Computed values

formula	symmetry	case	theory	remark	result	experiment
MnPtNi2	P4/mmm	on the lattice of Ni2PtPd	SOGGA	-	lowest Γ-point phonon frequency excluding acoustic modes (imaginary reported as negative) 145.9 cm⁻¹	-
Sr6Te2S3Se	C2	-	r2SCAN meta-GGA	-	V/N 31.4 Å^3/atom	-
Al2PtBa	R-3m	-	AM05	-	D(E) averaged from about 0.2 eV below to about 0.2 eV above E_F 0.745 states/eV per atom; Fermi-surface average of v_F 4.408 10⁵ m/s	-
Cd4Se2STe	Cmmm	-	r2SCAN meta-GGA	-	mass per unit volume 6.764 g/cm^3; average distance from each atom to its closest neighbor 2.819 Å; a-axis lattice constant 8.121 Å; lattice parameter b 11.47 Å; c-axis lattice parameter 4.043 Å; Cd-site bond length averaged over the 6 nearest neighbours 2.868 Å	-
SiC	P42/mnm	+0.8% biaxial strain in the (001) plane	GGA-PBEsol	-	V/N 10.9 Å^3/atom	unstrained SiC (R3m): volume = 10.33 Å³/atom (diffraction)
AlGaInBAs4	I-4	-	rev-vdW-DF2	-	electron band mass 0.05 m0	-
Sc3Zr2TiCo6	Cmmm	-	PET-OMat-S (machine-learned potential)	-	bulk modulus B_0 121 GPa	-
SnLa2BaO6	R3	+1.5% uniaxial strain along [0001]	GGA-PBEsol	-	lowest Γ-point phonon frequency excluding acoustic modes (imaginary reported as negative) 78.06 cm⁻¹; ⟨ε_∞⟩ 4.385; orientationally averaged refractive index in the long-wavelength limit 2.094; double refraction (n_e − n_o) -0.069	-
ZnCd3Te4	Amm2	-3% uniaxial strain along [100]	DFT-LDA	-	calculated band gap E_g 0.34 eV	-
chalcopyrite magnesium silicon arsenide	-	-	HSE06 hybrid DFT	without LO-TO splitting	highest-frequency Γ mode without LO–TO splitting 402 cm⁻¹	-
BaLaZn2Si2	P-3m1	-	SevenNet-l3i5 (machine-learned potential)	-	E_f -0.56 eV atom⁻¹	-
Pb2Sn2TeSSe2	Pm	-	GGA-PBEsol	-	V/N 28.2 Å^3/atom	-
GaZn2AlSr	Imm2	-	WC	-	D(E) averaged from about 0.2 eV below to about 0.2 eV above E_F 0.343 states/eV per atom	-
SnIn2Ni2Sb	P-4m2	-	GGA-PBEsol	-	E_f -0.19 eV atom⁻¹	-
Sc2RuPd	P4/mmm	-	r²SCAN+SOC	-	D(E) averaged from about 0.2 eV below to about 0.2 eV above E_F 0.274 states/eV per atom	-
sphalerite zinc telluride	-	+1.5% biaxial strain in the (111) plane	r2SCAN meta-GGA	-	a-axis lattice constant 6.157 Å; mass per unit volume 5.493 g/cm^3; average distance from each atom to its closest neighbor 2.649 Å; minimum first-shell coordination distance d_min of Te 2.649 Å; maximum first-shell bond length around tellurium 2.672 Å; relative change in the (111) interplanar spacing -0.814 %	unstrained ZnTe (cubic, F-43m): density = 5.72 g/cm³ (298 K); unstrained ZnTe (sphalerite, F-43m): a = 6.108 Å
Zn2Mg2S3Te	Amm2	-3.6% uniaxial strain along [010]	r2SCAN meta-GGA	-	static ε_r 8.1	-
zinc-blende gallium bismide	F-43m	-	MS2	-	D(E) averaged from about 0.4 eV below to about 0.4 eV above E_F 0.119 states/eV per atom	-
Na3H2F	P-3m1	-	PBEsol+D3(BJ)	-	calculated band gap E_g 3.40 eV	-
Ru2CoCu	R-3m	-	PET-OMat-S (machine-learned potential)	-	V/N 12.7 Å^3/atom	-
Fe2SrP2	I4/mmm	-	GGA-PBEsol	-	bulk modulus B_0 97 GPa	-
IrMoNb2	Fm-3m	-	GGA-PBEsol	-	D(E) averaged from about 0.2 eV below to about 0.2 eV above E_F 0.850 states/eV per atom; Fermi-surface average of v_F 4.041 10⁵ m/s; G_H 98.81 GPa; aggregate Young's modulus Y (VRH) 262.7 GPa; c11 384.6 GPa; c12 193.0 GPa	-
GaCo2Sc3	P4/mmm	-1.2% uniaxial strain along [001]	GGA-PBEsol	without LO-TO splitting	highest-frequency Γ mode without LO–TO splitting 309 cm⁻¹	-
GaAu2Sr	C2/m	on the lattice of SrCu2Ga	GGA-PBEsol	-	lowest Γ-point phonon frequency excluding acoustic modes (imaginary reported as negative) 84.88 cm⁻¹	-